| crystal | symmetry | theory | mean atomic volume [Å3/atom] | measured |
|---|---|---|---|---|
| BeTiB | P-6m2 | PET-OMAD-S (machine-learned potential) | 10 | - |
| ZrTiSi4 | P2_1/m | PET-MAD-S 1.6 (machine-learned potential) | 15 | - |
| HfSnS4 | C2/m | PBE+D3(BJ) | 22 | - |
| B2 IrAl | Pm-3m | GGA-PBEsol | 13 | - |
| SnSi4C5 | Imm2 | PET-OMAD-S (machine-learned potential) | 11 | - |
| SnSi5Ge3C3 | Cm | GGA-PBEsol | 16 | - |
| Ta2Nb2CN3 | C2/m | GGA-PBEsol | 11 | - |
| CsRbSnI6 | F-43m | GGA-PBEsol | 42 | - |
| rock-salt ZnO | Fm-3m | GGA-PBEsol | 10 | ZnO (P63mc): volume 11.80 Å³/atom (diffraction) |
| V2TaNbO8 | Imm2 | PET-OMat-S (machine-learned potential) | 12 | - |
| Mg2CdPI3 | P4/mmm | PET-OMat-S (machine-learned potential) | 29 | - |
| CdHgTe2 | P-4m2 | PET-OMAD-S (machine-learned potential) | 34 | - |
| polar orthorhombic ZrO2 | - | GGA-PBEsol | 11 | volume 11.28 Å³/atom (diffraction) |
| CuAl2-type AgIn2 | - | GGA-PBE | 23 | volume 22.17 Å³/atom (diffraction) |
| Mo2CoS4 | C2/m | GGA-PBEsol | 15 | volume 15.82 Å³/atom (diffraction) |
| RbNa3O12 | I-42m | GGA-PBE | 15 | - |